Simulation summary

Calculations on the (100) surface of Pd2GeSi (Pmma) (7.3 Å film) with DFT-PBEsol yield a WF of 4.8 eV.

Calculations on a (110)-oriented surface of white tin (elemental tin) (10.3 Å slab) with DFT-PBEsol yield a WF of 4.3 eV. Experimentally, Sn (I41/amd) has a work function of 4.38 eV (average of many determinations).

Calculations on beta-molybdenum monoboride (001) (10.7 Å slab) with WC yield a WF of 4.4 eV.

With DFT-PBEsol, we obtain for the (11-20) surface of YGa2 (P6/mmm) (8.5 Å film) a WF of 4.3 eV.

Calculations on Sn_Sb (site 2 of 3) in a sheet of BiSb3S3Te3 (1 of 6 replaced) with DFT-HSE06 (remark: doubtful) yield a WF of 5.1 eV.

Calculations on a (100) surface slab of MgFeF4 (~10 Å thick ({110} of the parent tetragonal lattice), outermost F replaced by H) with DFT-PBEsol yield a WF of 4.8 eV.

With DFT-r2SCAN, we obtain for AuLiGa (110) (F-43m) (10.6 Å slab) a WF of 3.5 eV.

With SCAN, we obtain for a sheet of AlNbTe4 (P2/m) (2 layers) a WF of 5.1 eV.

With DFT-r2SCAN, we obtain for a (0001) surface slab of Fe3Sn (≈8 Å thick, Sn → Ge substitution at the outermost Sn sites) a WF of 4.6 eV.

Calculations on a two-dimensional crystal of TiW3Te6S2 with DFT-r2SCAN (remark: doubtful) yield a WF of 4.8 eV.

With DFT (LDA), we obtain for NbSiC2 (10-10) (P63mc) (8.3 Å slab) a WF of 5.0 eV.

Calculations on a sheet of InFe3O4Cl4 with DFT (LDA) (remark: not the ground state) yield a WF of 6.8 eV.

With DFT (LDA), we obtain for PtCuAl3 (11-20) (P3m1) (8.5 Å slab) a WF of 4.7 eV.

Calculations on ZrTiN2 (010) (Pmmn) (4.5 Å slab) with DFT-PBE yield a WF of 2.7 eV.

Calculations on Ta3Ti (110) (Fm-3m) (9.3 Å slab) with optB88-vdW yield a WF of 4.3 eV.

With DFT-PBE, we obtain for the (10-10) surface of V3CN2 (P-3m1) (5.1 Å film) a WF of 4.3 eV.

With PBE+D3(BJ), we obtain for a two-dimensional crystal of WSSe (R3m) (5-layer-thick film) (remark: doubtful) a WF of 5.6 eV.

With DFT-PBEsol, we obtain for a (010) surface slab of TiVS2 (~12 Å thick, indexed on the ordered crystal's axes, outermost Ti replaced by Zr) a WF of 3.2 eV.

With DFT (LDA), we obtain for the (110) surface of L10 NiFe (P4/mmm) (7.0 Å film) a WF of 4.6 eV.

With DFT-PBEsol, we obtain for the (001) surface of gamma-TiCu (P4/nmm) (11.7 Å film) a WF of 4.3 eV.

With DFT-PBE, we obtain for LiFeN (11-20) (P63mc) (8.8 Å slab) (remark: doubtful) a WF of 3.5 eV.

Calculations on Fe2CoAl (110) (P4/mmm) (3.9 Å slab) with BLYP yield a WF of 3.9 eV.

With DFT-PBE, we obtain for a sheet of ScNbSe2Te2 a WF of 5.1 eV.

Calculations on the (100) surface of Mn2AlSb (P21) (9.9 Å film) with DFT-PBE yield a WF of 4.3 eV.

With rev-vdW-DF2, we obtain for a two-dimensional crystal of 2H-vanadium(IV) telluride (2-layer-thick film) a WF of 5.2 eV. When VTe2 (P-3m1) is measured, the work function is 4.7 eV (film, 1 layer, (001) face, 300 K, synchrotron photoemission).

With DFT-r2SCAN, we obtain for the (11-20) surface of Sn3CGe2 (P3m1) (6.1 Å film) a WF of 4.6 eV.

Calculations on CrB-type calcium monosilicide (100) (6.7 Å slab) with DFT-PBEsol yield a WF of 3.5 eV.

Calculations on LiVO2 (11-20) (R-3m) (4.1 Å slab) with DFT-PBEsol yield a WF of 3.1 eV.

Calculations on the (110) surface of PtAl4 (I4/m) (8.8 Å film) with DFT-PBE yield a WF of 4.4 eV.

Calculations on Fe2CoNi (110) (Pmmm) (4.0 Å slab) with DFT-PBEsol yield a WF of 4.9 eV.

With DFT (LDA), we obtain for a two-dimensional crystal of TiS2 (titanium disulphide) (P-3m1) (5-layer-thick film) a WF of 5.9 eV.

Calculations on the (110) surface of ZrTiSi4 (F222) (4.3 Å film) with DFT-r2SCAN yield a WF of 3.5 eV.